First-principles data

Ba2BiO6Ta (P2_1/c), in the unit cell of Sr2BiTaO6 by vdW-DF-C09 => calculated band gap 0.00 eV; vs measured: Ba2BiO6Ta (R-3): band gap = 3.2 eV (film, 40 nm, optical absorption)